Calculated properties

LaIr2SnSi (space group I4mm, no. 107) was studied in GGA-PBEsol, where its V/N equals 19.3 A^3/atom.

Within GGA-PBEsol, Ag13In3 (space group Amm2, no. 38) (+2% uniaxial strain along [100]) is found to have a V/N of 17.6 A^3/atom.

RhNiAgIr3 (space group Amm2, no. 38) was studied in r²SCAN, where its V/N equals 14.2 A^3/atom.

Ca2Ta2Ni11Pd (space group I4/mmm, no. 139) was studied in r²SCAN, where its V/N equals 13.2 A^3/atom.

Ti2Zr2O (space group P4/mmm, no. 123) (-0.8% biaxial strain in the (110) plane) was studied in r²SCAN, where its V/N equals 16.5 A^3/atom.

Within SOGGA11, Ca2PdH4 (space group I4/mmm, no. 139) is found to have a V/N of 13.1 A^3/atom.

Within PET-OMat-S (machine-learned potential), silver aluminum oxide (AgAlO2) (space group P63/mmc, no. 194) is found to have a V/N of 11.4 A^3/atom. When it is measured, the volume is 11.09 Å³/atom (diffraction).

Within r²SCAN, PtPdAgGa (space group P4mm, no. 99) is found to have a V/N of 15.3 A^3/atom.

Ba2SnO2S2 (space group P21/m) was studied in GGA-PBEsol, where its V/N equals 22.7 A^3/atom.

Within HSE, MoMnAs (space group P-43m) (+1.5% uniaxial strain along [110]) is found to have a V/N of 15.0 A^3/atom.

Within vdW-DF2, MnFe5Ni2 (space group Pmmm) is found to have a V/N of 12.5 A^3/atom.

Within r²SCAN, Ba2HgS3 (space group Pnma, no. 62) is found to have a V/N of 28.7 A^3/atom.

Hf2ZrSn2Se10 (space group P-3m1, no. 164) (+2% biaxial strain in the (0001) plane) was studied in r2SCAN+D3(BJ), where its V/N equals 26.4 A^3/atom.

Ti6O (space group P-31m, no. 162) (-3.6% biaxial strain in the (11-20) plane) was studied in GFN1-xTB (tight binding), where its V/N equals 15.3 A^3/atom. In the lab, unstrained Ti6O (P-31m) shows a volume of 15.43 Å³/atom (diffraction).

Rb2AgCuTe2 (space group P-6m2, no. 187) was studied in mBEEF, where its V/N equals 33.5 A^3/atom.

ZnIn4P4Se (space group R3m, no. 160) (+2.4% biaxial strain in the (0001) plane) was studied in r²SCAN, where its V/N equals 26.1 A^3/atom.

TiTa2C (space group Cmmm, no. 65) was studied in MACE-MPA-0 (machine-learned potential), where its V/N equals 15.1 A^3/atom.

Within HSE, Pd2Ni2SnGe (space group C2/m, no. 12) is found to have a V/N of 14.6 A^3/atom.

Within PET-MAD-S 1.6 (machine-learned potential), Hf2Pd3Au4 (space group C2/m, no. 12) (+0.8% uniaxial strain along [010]) is found to have a V/N of 16.9 A^3/atom.

Within GGA-PBEsol, CoTiN2 (space group P3m1, no. 156) is found to have a V/N of 9.5 A^3/atom.

SPF3 (space group Pnma, no. 62) was studied in rev-vdW-DF2, where its V/N equals 19.2 A^3/atom.

Within MACE-MPA-0 (machine-learned potential), MgScHf (space group I4mm, no. 107) is found to have a V/N of 22.8 A^3/atom.

RuAl2 (space group I4/mmm, no. 139) was studied in SG4, where its V/N equals 13.7 A^3/atom.

Within r²SCAN, TiTaCo6 (space group Fm-3m, no. 225) is found to have a V/N of 11.4 A^3/atom.

TaPd6Zn (space group P4/mmm) (at 9 GPa) was studied in r²SCAN, where its V/N equals 14.3 A^3/atom.

Ga6N2P3Sb (space group Pm) was studied in MACE-MPA-0 (machine-learned potential), where its V/N equals 18.6 A^3/atom.

BiTl2FeO6 (space group P1, no. 1) (spins parallel) was studied in GGA-PBEsol, where its V/N equals 13.6 A^3/atom.

sudovikovite (platinum diselenide) (-1% uniaxial strain along [11-20]) was studied in DFT-LDA, where its V/N equals 19.7 A^3/atom. In experiments on unstrained PtSe2 (P-3m1), the volume is 20.18 Å³/atom (diffraction).

NaBaAgHfS4 (space group P-421m, no. 113) was studied in HSE, where its V/N equals 26.0 A^3/atom.

YNi2Ga (space group P63/mmc, no. 194) (-4.5% biaxial strain in the (0001) plane) was studied in r²SCAN, where its V/N equals 15.5 A^3/atom.

Li7Cu (space group C2/m, no. 12) was studied in r²SCAN, where its V/N equals 18.2 A^3/atom.

NaCuCdS2 (space group P3m1, no. 156) (at 1.5 GPa) was studied in HSE, where its V/N equals 19.7 A^3/atom.